Calculated properties

r2SCAN meta-GGA gives MgScAl3SiN6 (P2_1, No. 4) (remark: without LO-TO splitting) a top zone-centre optical mode of 935 cm^-1.
r2SCAN meta-GGA gives PbBi2O3(TeO3) (Cmc21) (remark: without LO-TO splitting) a top zone-centre optical mode of 700 cm^-1.
r2SCAN meta-GGA gives AlBS3 (Cc, No. 9) (remark: without LO-TO splitting) a top zone-centre optical mode of 736 cm^-1.
r²SCAN+rVV10 gives Cs2NaGaSb2 (Ibam, No. 72) (remark: without LO-TO splitting) a top zone-centre optical mode of 191 cm^-1.
r2SCAN meta-GGA gives Sr2NdTaO6 (P2_1/c, No. 14) (remark: without LO-TO splitting) a top zone-centre optical mode of 780 cm^-1.
r²SCAN+rVV10 predicts that CaV2O6 (calcium metavanadate) (C2/m, No. 12) (remark: without LO-TO splitting) has a top zone-centre optical mode of 994 cm^-1. In the lab, it shows a highest zone-centre phonon of 958 cm⁻¹ (powder, Raman spectroscopy).
r²SCAN+rVV10 predicts that TlInCl2 (Fm-3m, No. 225) (remark: without LO-TO splitting) has a top zone-centre optical mode of 140 cm^-1.
r²SCAN+rVV10 predicts that Cd2ZnTeO6 (P2_1/c, No. 14) (remark: without LO-TO splitting) has a top zone-centre optical mode of 703 cm^-1.
r²SCAN+rVV10 gives LiMgSb (Pnma, No. 62) (remark: without LO-TO splitting) a top zone-centre optical mode of 316 cm^-1.
r²SCAN+rVV10 gives K2TeSe3 (Pnma) (remark: without LO-TO splitting) a top zone-centre optical mode of 249 cm^-1.
r2SCAN meta-GGA predicts that Na2ThTi3O9 (Pnma, No. 62) (remark: without LO-TO splitting) has a top zone-centre optical mode of 936 cm^-1.
r²SCAN+rVV10 predicts that Rb2GeBr2Cl2 (I4/mmm, No. 139) (remark: without LO-TO splitting) has a top zone-centre optical mode of 206 cm^-1.
r2SCAN meta-GGA gives Li2Pb2Te3 (R-3m, No. 166) (remark: without LO-TO splitting) a top zone-centre optical mode of 283 cm^-1.
r²SCAN+rVV10 predicts that NaAlF4 (sodium aluminum tetrafluoride) (Cmcm, No. 63) (remark: without LO-TO splitting) has a top zone-centre optical mode of 694 cm^-1.
r²SCAN+rVV10 predicts that TaOCl3 (Immm, No. 71) (remark: without LO-TO splitting) has a top zone-centre optical mode of 479 cm^-1.
HSE06 hybrid DFT gives PbLaO2Br (Cmcm) (remark: without LO-TO splitting) a top zone-centre optical mode of 537 cm^-1.
DFT (PBEsol) predicts that Ca2MgWO6 (calcium magnesium tungstate) (R3, No. 146) (remark: without LO-TO splitting) has a top zone-centre optical mode of 828 cm^-1. Experiment gives Ca2MgWO6 (P21/c) a highest zone-centre phonon of 836 cm⁻¹ (powder, Raman).
r²SCAN+rVV10 predicts that SbBr3 (R-3) (remark: without LO-TO splitting) has a top zone-centre optical mode of 221 cm^-1.
r²SCAN+rVV10 predicts that PbZrS3 (Pnma, No. 62) (remark: without LO-TO splitting) has a top zone-centre optical mode of 342 cm^-1.
r²SCAN+rVV10 gives MgNbC2O5 (C2/m) (remark: without LO-TO splitting) a top zone-centre optical mode of 1854 cm^-1.
r²SCAN+rVV10 predicts that PdP4S5 (P2_1/m, No. 11) (remark: without LO-TO splitting) has a top zone-centre optical mode of 489 cm^-1.
r2SCAN meta-GGA predicts that LiLuO2 (R-3m, No. 166) (remark: without LO-TO splitting) has a top zone-centre optical mode of 523 cm^-1.
r2SCAN meta-GGA gives Pb2(C2O4)Cl2 (C2/m, No. 12) (remark: without LO-TO splitting) a top zone-centre optical mode of 1649 cm^-1.
r2SCAN meta-GGA predicts that Ca7Mg5Te4O24 (R3, No. 146) (remark: without LO-TO splitting) has a top zone-centre optical mode of 770 cm^-1.
r²SCAN+rVV10 gives BaGeP2Se6 (P2_1, No. 4) (remark: without LO-TO splitting) a top zone-centre optical mode of 482 cm^-1.
r²SCAN+rVV10 gives TlAuCl4 (thallium tetrachloroaurate) (C2/c, No. 15) (remark: without LO-TO splitting) a top zone-centre optical mode of 354 cm^-1.
r²SCAN+rVV10 predicts that CdAlSiAs3 (C222_1, No. 20) (remark: without LO-TO splitting) has a top zone-centre optical mode of 406 cm^-1.
HSE06 hybrid DFT gives bismoclite (bismuthyl chloride) (remark: without LO-TO splitting) a top zone-centre optical mode of 508 cm^-1.
r2SCAN meta-GGA predicts that LiMgSCl (Pmn21) (remark: without LO-TO splitting) has a top zone-centre optical mode of 398 cm^-1.
r²SCAN+rVV10 predicts that Cs2RbAu3P2 (R-3m, No. 166) (remark: without LO-TO splitting) has a top zone-centre optical mode of 325 cm^-1.
r2SCAN meta-GGA predicts that TaO2F (tantalum dioxide fluoride) (P3_121, No. 152) (remark: without LO-TO splitting) has a top zone-centre optical mode of 1022 cm^-1.
r²SCAN+rVV10 gives Na3Sn2Cl7 (P1, No. 1) (remark: without LO-TO splitting) a top zone-centre optical mode of 237 cm^-1.